{"compound": "rhombohedral In7Te10", "space_group": "R32", "system": "(11-20)-plane biaxial strain: +1.2%", "method": "HSE06@PBE", "computed min. direct gap [eV]": 1.691}
{"compound": "LaY3O6", "space_group": "R3", "system": "-0.5% biaxial strain in the (0001) plane", "method": "vdW-DF-cx", "computed min. direct gap [eV]": 4.622}
{"compound": "orthorhombic GeSc2SeTe3", "space_group": "Imm2", "system": "(100)-plane biaxial strain: -1.5%", "method": "DFT (PBEsol)", "remark": "doubtful: the gap is so narrow that the bands may be crossed or inverted", "computed min. direct gap [eV]": 0.029}
{"compound": "In4Te2SeS", "system": "sheet, -1.5% uniaxial strain along a shortest lattice vector", "method": "r²SCAN+rVV10", "computed min. direct gap [eV]": 1.287}
{"compound": "tetragonal BST 50/50 (BaSrTi2O6)", "space_group": "P4/mmm", "method": "GW (G0W0 from PBE)", "computed min. direct gap [eV]": 3.151, "lab value": "BaSrTi2O6 (alloy, Pm-3m): smallest direct gap = 3.96 eV (film, optical transmittance)"}
{"compound": "monoclinic GeO6Si2", "space_group": "C2", "system": "(100)-plane biaxial strain: +0.5%", "method": "DFT-LDA", "computed min. direct gap [eV]": 4.331}
{"compound": "monoclinic Ge4SSe3", "space_group": "Pm", "system": "[010] axis strained uniaxially by -0.5%", "method": "HSE06@PBE", "computed min. direct gap [eV]": 1.557}
{"compound": "antifluorite dipotassium telluride", "method": "GW (G0W0 from PBE)", "computed min. direct gap [eV]": 3.736}